HSE06 hybrid DFT gives molybdenum in P6₃/mmc, no. 194 a calculated band gap of 0.00 eV. Experimentally, Mo (Im-3m) has a band gap of 0 eV (a metal, no gap).
rVV10 gives C₂H₆Cl₅TaS in Cmc2₁, no. 36 a heat of formation of -0.78 eV/atom.
DFT (PBEsol) gives Zr₆Zn₇ in R3̄m, no. 166 a single-crystal elastic constant C33 of 197.3 GPa, a single-crystal elastic constant C44 of 56.39 GPa, a Poisson's ratio from the Hill-averaged bulk and shear moduli of 0.279, a longitudinal acoustic velocity (polycrystalline average) of 5.055 km s⁻¹, an aggregate shear-wave velocity VS of 2.800 km s⁻¹ and an elastic-constant Debye temperature TD of 360.0 K.
GFN1-xTB (tight binding) predicts that B₂PAs in I4̄2d, no. 122 (-0.8% uniaxial strain along [001]) has a calculated Eg (direct) of 1.503 eV.
DFT (PBEsol) predicts that SnS2 in Fd-3m has a Poisson's ratio from the Hill-averaged bulk and shear moduli of 0.230, a longitudinal acoustic velocity (polycrystalline average) of 4.201 km s⁻¹, an aggregate shear-wave velocity VS of 2.488 km s⁻¹ and an elastic-constant Debye temperature TD of 288.0 K.
PBEsol+SOC predicts that Fe₂Co₂Ga in R3̄m, no. 166 has a calculated band gap of 0.00 eV.
PET-OMAD-S (machine-learned potential) gives wurtzite lithium bromide an atomic volume of 24.5 Å³/atom. As measured, LiBr (Fm-3m) has a volume of 20.81 Å³/atom (diffraction).
r2SCAN meta-GGA predicts that Sc3CoGa3Ge2 in P-62m has a density of electronic states g(E) within roughly 0.2 eV on either side of the Fermi level of 0.284 states/eV per atom, an isotropic shear modulus μ (Hill approximation) of 76.34 GPa, a VRH-averaged elastic modulus E of 184.9 GPa, a single-crystal elastic constant C11 of 189.2 GPa, a single-crystal elastic constant C12 of 58.83 GPa and a single-crystal elastic constant C13 of 64.58 GPa.
r2SCAN+rVV10 gives W2Ru5Pt in Amm2 an atomic volume of 14.1 Å³/atom.
DFT-LDA gives K₂TaAlO₆ in Fm3̄m, no. 225 a density of electronic states g(E) within roughly 0.2 eV on either side of the Fermi level of 0.593 states/eV per atom.
DFT (PBEsol) predicts that Ca₂AuO₂Cl in R3̄m, no. 166 (-2% biaxial strain in the (0001) plane) has an atomic volume of 18.1 Å³/atom.
DFT-LDA predicts that TiMnCoGa in F-43m has a K0 of 223 GPa.